DFT results

At the SCAN+rVV10 level, Ir4HgGa3 [P4/mmm, no. 123] (in the Ir4ZnGa3 lattice) shows a R at 589 nm of 48.40 %, an index of refraction at 589 nm of 3.132, an extinction coefficient κ (λ = 589 nm) of 2.684, an index of refraction at 193 nm of 2.398 and an extinction coefficient κ (λ = 193 nm) of 1.541.
In the lab, SrTa4O11 (P6322) at ambient pressure shows a volume of 13.05 Å³/atom (295 K, diffraction). At the HSE06 level, SrTa4O11 [P6_322, no. 182] (4 GPa) shows a cell volume per atom of 13 A^3/atom.
At the PBEsol level, Pb2SnTiO6 [P4mm, no. 99] shows a longitudinal wave speed cL in a polycrystal of 4.767 km s⁻¹, a transverse acoustic velocity vT in polycrystalline form of 2.509 km s⁻¹ and an elastic Debye temperature θD of 353.7 K.
According to r²SCAN, Sr2Ni4CuSb3 [P-4m2, no. 115] has a cell volume per atom of 19 A^3/atom.
According to r²SCAN, Cs2TlAlCl6 [P4/mmm] has a density of states N(E) averaged over approximately EF ± 0.2 eV of 0.078 states/eV per atom.
According to PBEsol, C14H18Br2At2N2 [P-1, no. 2] (remark: doubtful: the cell isn't fully relaxed) has a CBM effective mass of 3.51 mₑ.
At the AM05 level, digallium pentatelluride (Ga2Te5) [I4/m, no. 87] (shear strain of +2.25% between the [001] and [100] directions) (remark: doubtful) shows a CBM effective mass of 0.16 mₑ.
According to r²SCAN, Y5Zn3 [P6_3/mcm, no. 193] has a theoretical band-gap energy of 0.0 eV.
At the PBEsol level, Pd5SnPb [P4/mmm, no. 123] (+0.5% axial strain in the [001] direction) shows a density of states N(E) averaged over approximately EF ± 0.2 eV of 0.243 states/eV per atom, an elastic strain energy of 0.112 meV atom⁻¹ and a σ (uniaxial, tension positive) of 0.469 GPa.
At the r²SCAN level, L12 Ni3Fe [Pm-3m, no. 221] (+4.5% biaxial strain in (111), no Poisson relaxation) shows an average nearest-neighbor distance ⟨dNN⟩ of 2.522 angstrom, a shortest Ni–neighbor distance in the first coordination shell of 2.522 angstrom and a maximum first-shell Ni–neighbour separation r_max of 2.596 angstrom.
At the PET-OMat-S (machine-learned potential) level, Cu5SnGe [P4/mmm] shows an elastic stiffness coefficient c44 of 37.59 GPa, a polycrystalline Poisson's ratio ν (Hill average) of 0.368, a longitudinal wave speed cL in a polycrystal of 4.232 km s⁻¹, a transverse acoustic velocity vT in polycrystalline form of 1.932 km s⁻¹ and an elastic Debye temperature θD of 264.0 K.
At the RPA@PBEsol level, Ta2WFe [P4/mmm, no. 123] (magnetic ordering: ferromagnetic) (remark: doubtful: it includes the strain energy of another functional's geometry) shows an enthalpy of formation of -0.1 eV/atom.
At the LDA level, MnZn6Ga6 [C2/m] (remark: doubtful: it includes the strain energy of another functional's geometry) shows an enthalpy of formation of 0.1 eV/atom.
According to PBEsol, B7N2P3As2 [R3m, no. 160] has an enthalpy of formation of -0.1 eV/atom.
At the PBEsol level, FeAl4 [I4/m] shows a density of states N(E) averaged over approximately EF ± 0.2 eV of 0.527 states/eV per atom.
In experiments on unstrained SiO2 (P3221), the volume is 12.55 Å³/atom (diffraction). At the PET-MAD-S 1.6 (machine-learned potential) level, beta-cristobalite SiO2 [I-42d] (-2.4% biaxial strain in the (100) plane) shows a cell volume per atom of 14 A^3/atom.
According to HSE06, barium hexafluorostannate (BaSnF6) [Fm-3m, no. 225] (biaxially strained by -0.8% in the (111) plane) has a theoretical band-gap energy of 8.1 eV.
At the r²SCAN level, Ta2W3Pb [Cmmm, no. 65] shows a density ρ of 17.62 g/cm3, an average nearest-neighbor distance ⟨dNN⟩ of 2.812 angstrom, a cell parameter a of 4.535 angstrom, a lattice parameter b of 13.70 angstrom, a c-axis lattice parameter of 3.398 angstrom and a ⟨dNN⟩ (Pb site, 14-fold coordination) of 3.041 angstrom.
According to PET-MAD-S 1.6 (machine-learned potential), TaNb3B4 [Pm-3m] (-1.6% uniaxial strain along [110]) has a cell volume per atom of 12 A^3/atom.
According to r²SCAN, Cu4SnGeTe6 [Cm, no. 8] has a density of states N(E) averaged over approximately EF ± 0.4 eV of 0.186 states/eV per atom.
According to r²SCAN, ordered Cd0.25Zn0.75Se [I-42m, no. 121] has an elastic stiffness coefficient c33 of 82.07 GPa, an elastic stiffness coefficient c44 of 35.58 GPa, a polycrystalline Poisson's ratio ν (Hill average) of 0.318, a longitudinal wave speed cL in a polycrystal of 4.220 km s⁻¹, a transverse acoustic velocity vT in polycrystalline form of 2.180 km s⁻¹ and an elastic Debye temperature θD of 251.9 K.
According to PBEsol, Al2NbW5 [Cmmm, no. 65] has a lowest zone-center optical phonon frequency (negative if imaginary) of 46.69 1/cm.
According to PET-OMAD-S (machine-learned potential), CsLiInBi [R3m, no. 160] has a lowest zone-center optical phonon frequency (negative if imaginary) of 46.68 1/cm.
At the GFN1-xTB (tight binding) level, germanium carbide (GeC) [P3m1, no. 156] (10 GPa) shows a theoretical band-gap energy of 3.7 eV.